Calculated properties

Formula; Space group; Case; Method; Computed energy gap [eV]; experiment
Cd1 Cu2 Ge1 S2 Te2; Fmm2; -; evGW0@r2SCAN; 0.51; -
Cr1 Mg1 O4; Cmcm; in the unit cell of MgMoO4; DD-r2SCANH; 4.60; -
Ag1 Mg3 Zn2; Amm2; -; HISS; 0.00; -
1T-PdSe2; P-3m1; shear strain of +0.75% between the [0001] and [1-100] directions; HISS; 0.00; unstrained PdSe2 (layered pentagonal, Pbca): band gap = 0.5 eV (optical transmission and reflection)
In8 Mg1; I4/mmm; -; HSE12s; 0.00; -
Ga1 N1; -; biaxially strained by +2% in the (10-10) plane; DD-r2SCANH; 3.13; unstrained Ga1 N1 (wurtzite, P63mc): band gap = 3.4 eV (at Γ)
As1 La1 P1 Rh2; I4mm; -; MS1; 0.00; -
Al3 As3 Ga2 Sb2; Cm; biaxially strained by +1% in the (001) plane; r²SCAN; 1.17; -
Al1 Ca1 Co1 Si2; I-4m2; -; LDA; 0.00; -
C1 Hf4 N1 Si2; P-3m1; -; HSE06; 0.00; -
O2 Sc6 Si1 Sn1; Fm-3m; -; HSE06; 0.00; -
Ge1 Ti1 V1; P4/nmm; -; HSE12; 0.00; -